Calculated properties

pyrochlore Mn<sub>2</sub>Tl<sub>2</sub>O<sub>7</sub> was studied in HSE, where its ΔH<sub>f</sub> equals -1.2 eV/atom. TiAl3-type Ga<sub>3</sub>Hf was studied in r²SCAN, where its ΔH<sub>f</sub> equals -0.4 eV/atom. Experiment gives it a formation enthalpy of -169.6 kJ/mol (298 K, direct synthesis calorimetry). Within HSE06+D3, In2SnS (space group I-42d) is found to have a ΔH<sub>f</sub> of -0.2 eV/atom. Within r2SCAN+rVV10, orthorhombic TlBF<sub>4</sub> (space group Pnma, #62) is found to have a ΔH<sub>f</sub> of -2.8 eV/atom. Within HSE, Pb2TmSbO6 (space group R-3) is found to have a ΔH<sub>f</sub> of -1.9 eV/atom. Within r2SCAN+rVV10, BaPd3Sn (space group I4mm) is found to have a ΔH<sub>f</sub> of -0.6 eV/atom. Within r2SCAN+rVV10, KNaSe (space group Pnma) is found to have a ΔH<sub>f</sub> of -1.3 eV/atom. orthorhombic PdBaS<sub>2</sub> (space group Cmcm, #63) was studied in r²SCAN, where its ΔH<sub>f</sub> equals -1.4 eV/atom.